CuHPO3·2H2O (P21/c): calculated and measured properties

Volume. Calculations give 8.7 Å³/atom with r2SCAN+rVV10. Measurements give 9.02 Å³/atom (296 K, diffraction).